Computed values

Task: estimate the PET-OMat-S (machine-learned potential) result for NaCl-type copper monoxide.
Answer: VRH shear modulus G 10.09 GPa, aggregate Young's modulus Y (VRH) 29.69 GPa, elastic constant C11 174.4 GPa, elastic constant C12 166.1 GPa, elastic constant C44 17.96 GPa and polycrystalline Poisson's ratio ν (Hill average) 0.471
Experiment gives CuO (C2/c) a shear modulus of 47 GPa (polycrystal, measured elastic data extrapolated to full density), a Young's modulus of 125 GPa (polycrystal, measured elastic data extrapolated to full density) and a Poisson's ratio of 0.31 (polycrystal, measured elastic data extrapolated to full density).

Q: What does r²SCAN give for Al2TaTi5C4 [P3m1, trigonal] (+1.2% biaxial strain in the (0001) plane)?
A: The out-of-plane strain normal to (0001) is -0.614 %.

Task: estimate the GGA-PBE result for VCo3Li2O8 [R-3m, rhombohedral].
Answer: ΔH_f -1.6 eV/atom

Q: What does GGA-PBE give for WZn3N4 [P21, monoclinic] (remark: doubtful: it includes the strain energy of another functional's geometry)?
A: The ΔH_f is -0.1 eV/atom.